crystal  symmetry  system  experiment  theory  remark  result
Ti4AlAsN2  P-6m2  -  -  r2SCAN  -  lattice constant a 3.086 Å; lattice constant c 12.64 Å
Ti6GaSn2  P31m  -  -  r2SCAN  -  lattice constant a 7.264 Å; lattice constant c 3.575 Å
Mo2S3Se  P-6m2  -  -  r2SCAN+rVV10  -  lattice constant a 3.204 Å; lattice constant c 25.21 Å
Li2MgGeS4  I-4  Sb substitutional on Ge, 1 in every 5 substituted  -  r2SCAN  -  lattice constant a 5.640 Å; lattice constant c 10.72 Å; mean distance from the doped site to its 4 nearest neighbours 2.493 Å; change in volume per atom 1.898 %
Ta2Sn3S2Se8  P3m1  -  -  r2SCAN+D3(BJ)  -  lattice constant a 3.666 Å; lattice constant c 30.91 Å
antiperovskite Ba3SnO  Pm-3m  Se substituting for O, 1 in 8  -  r2SCAN  -  lattice constant a 5.554 Å; mean distance from the doped site to its 6 nearest neighbours 3.018 Å; change in volume per atom 4.875 %
HgZnTe2  P1  Cd substitutional on Zn (site 1 of 3), 1 in every 6 substituted  -  r2SCAN  -  lattice constant a 4.490 Å; lattice constant b 7.384 Å; lattice constant c 11.95 Å; mean distance from the doped site to its 4 nearest neighbours 2.817 Å; change in volume per atom 1.812 %
tellurium trioxide (TeO3)  R-3c  Mn substitutional on Te, dopant: Mn, 12.5%  -  r2SCAN  -  lattice constant a 4.911 Å; lattice constant c 13.03 Å; mean distance from the doped site to its 6 nearest neighbours 1.864 Å; change in volume per atom -1.744 %
Pt3NiSe8  R-3m  Au substituting for Pt, 1 in 12  -  r2SCAN+rVV10  -  lattice constant a 7.298 Å; lattice constant c 17.07 Å; mean distance from the doped site to its 6 nearest neighbours 2.569 Å; change in volume per atom 0.041 %
copper niobate (CuNb2O6)  P-1  Ag substitutional on Cu, 1 in every 4 substituted  -  r2SCAN  not the ground state  lattice constant a 3.843 Å; lattice constant b 5.185 Å; lattice constant c 6.535 Å; mean distance from the doped site to its 4 nearest neighbours 2.139 Å; change in volume per atom 1.498 %
EuCoGe3  I4mm  Sb substitutional on Ge (6-fold site), 1 in every 15 substituted  -  PBEsol  -  lattice constant a 4.274 Å; lattice constant c 9.828 Å; mean distance from the doped site to its 2 nearest neighbours 2.421 Å; change in volume per atom 2.087 %
Al2TaNbO8  Cm  Sn substituting for Al (site 1 of 2), 1 in 8  -  r2SCAN  -  lattice constant a 12.24 Å; lattice constant b 3.790 Å; lattice constant c 6.536 Å; mean distance from the doped site to its 6 nearest neighbours 2.031 Å; change in volume per atom 2.261 %
Sn2Ge2SeTe3  Cm  -  -  PBEsol  -  lattice constant a 7.333 Å; lattice constant b 4.231 Å; lattice constant c 14.29 Å; density 6.421 g/cm³; mean distance to the nearest neighbour 2.894 Å; mean distance from Se to its 6 nearest neighbours 2.919 Å
zinc oxide (ZnO)  F-43m  Pb substitutional on Zn, dopant: Pb, 6.25%  -  HSE06  -  lattice constant a 4.625 Å; mean distance from the doped site to its 4 nearest neighbours 2.309 Å; change in volume per atom 3.655 %
Ca2Ta2O7  Fd-3m  -  a = 10.42 Å (pyrochlore)  r2SCAN  -  lattice constant a 10.43 Å
CdAl4As4Se  Cm  -  -  PBEsol  -  lattice constant a 7.008 Å; lattice constant b 4.060 Å; lattice constant c 16.88 Å; density 4.181 g/cm³; mean distance to the nearest neighbour 2.464 Å; mean distance from As to its 4 nearest neighbours 2.475 Å
Ba2SiSe4  P21/m  -  a = 9.18, b = 7.03, c = 6.87 Å (on the paper's own axes), density = 4.9 g/cm³ (monoclinic, calculated from X-ray cell)  HSE06  -  lattice constant a 6.991 Å; lattice constant b 7.068 Å; lattice constant c 9.220 Å; density 4.756 g/cm³; mean distance to the nearest neighbour 2.549 Å; β of the conventional cell 108.5 °
CuAs3O8  C2/m  -  -  PBEsol  -  lattice constant a 8.107 Å
Ca2MgZn4Al3  C222  Ni substitutional on Al (5-fold site), 1 in every 9 substituted  -  PBEsol  -  lattice constant a 5.931 Å; lattice constant b 5.947 Å; lattice constant c 11.03 Å; mean distance from the doped site to its 5 nearest neighbours 2.399 Å; change in volume per atom -1.063 %
La2Pd2Cu  C2/m  -  -  r2SCAN  -  lattice constant a 9.717 Å; lattice constant b 5.661 Å; lattice constant c 4.592 Å
Co5CuAl6  Cmmm  -  -  PBEsol  -  lattice constant a 4.041 Å; lattice constant b 12.13 Å; lattice constant c 5.637 Å
Y8Ge5Te  I-4  Pb substitutional on Ge (site 1 of 2), 1 in every 10 substituted  -  r2SCAN  -  lattice constant a 8.993 Å; lattice constant c 8.859 Å; mean distance from the doped site to its 8 nearest neighbours 3.161 Å; change in volume per atom 1.658 %
K7TaAs4  Pmn2_1  -  a = 10.173, b = 9.155, c = 8.305 Å (on the paper's own axes)  r2SCAN  -  lattice constant a 10.23 Å; lattice constant b 9.154 Å; lattice constant c 8.319 Å
cristobalite-type germanium dioxide  P4_12_12  Nb substitutional on Ge, 1 in every 8 substituted  -  r2SCAN  -  lattice constant a 5.135 Å; lattice constant c 7.171 Å; mean distance from the doped site to its 4 nearest neighbours 1.868 Å; change in volume per atom 7.018 %